DFT results

Calculations on Hg2Sb4O5Br4 [C2, #5] with r2SCAN with independent particles and HSE06's gap, at long wavelengths yield an independent-particle birefringence Δn in the long-wavelength limit of 0.230 and a static refractive index in the independent-particle approximation of 2.14.

With r2SCAN, we obtain for TmNi4In [F-43m, #216] (remark: 4f moments left out) a total magnetic moment per atom of 0.00 μB per atom.

Calculations on HgSeO2F [P2_1/c, #14] with r2SCAN+rVV10 yield a calculated density of 6.25 g/cc, an energy relative to competing phases of 22 meV atom⁻¹ and a cohesive energy of 2.99 eV atom⁻¹.

Calculations on NbOBr2 [C2, #5] with r2SCAN yield a total magnetic moment per atom of 0.00 μB per atom.

Calculations on Ra3Ga3NbSi2O14 [P321, #150] with an optimally tuned hybrid with spin-orbit coupling yield a calculated band gap E_g of 6.00 eV.

With r2SCAN, we obtain for CsAgMoO4 [I-4] a formation energy per atom of -1.79 eV atom⁻¹.

Calculations on TiBr2 [P63/mmc] with optB86b-vdW yield a formation energy per atom of -1.18 eV atom⁻¹. As measured, TiBr2 (P-3m1) has a formation enthalpy of -402 kJ/mol (298.15 K).

Calculations on Dion–Jacobson RbCa2Ta3O10 with r2SCAN yield a high-frequency dielectric constant ε_∞ (r2SCAN) of 3.84.

With r2SCAN, we obtain for InSnF3 [P21/c] a total magnetic moment per atom of 0.00 μB per atom.

With PBEsol, we obtain for Li2Cu2H [R-3m, #166] a formation energy per atom of -0.14 eV atom⁻¹.

With r2SCAN+rVV10, for one domain at 0 K, we obtain for KI2O5F [Pc] a magnitude of the longitudinal piezoelectric coefficient d_33 along c of 21.1 pC/N.

Calculations on PbBi2Te2 [P-3m1, #164] with r2SCAN+rVV10 yield a width of the spectral range with hyperbolic behavior of 0.00 eV, a CIELAB chroma C*_ab of 3, a CIE 1976 lightness (L*) of 88, an a* (CIE 1976 L*a*b*) of -1, a yellowness (b*) of -3 and a flat-surface solar absorptance of 36 %.

Calculations on GaSi2P [R3m, #160] with r2SCAN yield a calculated density of 3.22 g/cc, an energy relative to competing phases of 28 meV atom⁻¹ and a cohesive energy of 4.12 eV atom⁻¹.

Calculations on CrGeTe3 [R-3, #148] with r2SCAN+rVV10, averaged at 300 K yield an average hole effective mass of 0.63 mₑ.

With r2SCAN+rVV10, we obtain for KSnSb [R-3m, #166] a mean atomic volume of 36.1 A^3/atom. As measured, KSnSb (P63mc) has a volume of 35.89 Å³/atom (diffraction).

Calculations on BaHgO2 [P2_12_12, #18] with r2SCAN+rVV10 yield a formation energy per atom of -1.77 eV atom⁻¹.